[r2SCAN] LaYO3 in P3m1: theoretical direct band gap = 4.892 eV
[PBEsol] AlBAs₂ in P4̄m2, No. 115: mass per unit volume = 4.318 g/cm^3, mean NN distance = 2.216 Å, unit-cell parameter a = 3.646 Å, unit-cell parameter c = 5.427 Å, mean distance d_avg of the 4 nearest atoms from the As site = 2.279 Å
[PBEsol] RuPd in P4/mmm (remark: doubtful: the cell and its end members may not have kept one structure): mixing energy relative to Pd and Ru in the Fm3̄m structure = 202.4 meV per atom
[PET-OMAD-S (machine-learned potential)] wurtzite zinc(II) oxide in P6₃mc, No. 186, biaxial ε_∥ = -0.5%, (0001) plane: V/N = 11.8 Å3/atom; vs observed: unstrained ZnO (P63mc): volume = 11.90 Å³/atom (293 K, diffraction)
[PBE] loellingite iron diarsenide: V/N = 15.3 Å3/atom; vs observed: volume = 15.19 Å³/atom (diffraction)
[PBE] β-silicon carbide, biaxial ε_∥ = -0.5%, (001) plane: electron effective mass = 0.29 m0; vs observed: unstrained SiC (zincblende, F-43m): electron mass = 0.31 m_e
[HSE06@PBE] cubic lithium bismuthide: theoretical E_gap = 0.82 eV; vs observed: band gap = 0.7 eV (thermal gap)
[MS2] GaInP₂ in P4̄m2, No. 115: electron effective mass = 0.10 m0; vs observed: GaInP2 (alloy, F-43m): electron mass = 0.092 m_e (film, optically detected cyclotron resonance)
[r2SCAN] CaF2-type PtGa₂: density of states N(E) averaged over approximately E_F ± 0.2 eV = 0.355 states/eV per atom, mean Fermi speed = 11.34 10⁵ m/s, direction-averaged Drude plasma frequency = 8.461 eV, bulk resistivity × MFP, directional mean = 8.149 10⁻¹⁶ Ω m²
[PET-OMAD-S (machine-learned potential)] ZrCoBi in F4̄3m, No. 216 (remark: without LO-TO splitting): highest Γ-point phonon frequency = 220 cm-1
[PET-OMAD-S (machine-learned potential)] Ga₂AsN in P4̄m2, No. 115: V/N = 16.4 Å3/atom
[LAK] HfNb₂N₃ in I4/mmm, No. 139, constrained to the HfZr₂N₃ lattice (remark: doubtful): density of states N(E) averaged over approximately E_F ± 0.2 eV = 0.366 states/eV per atom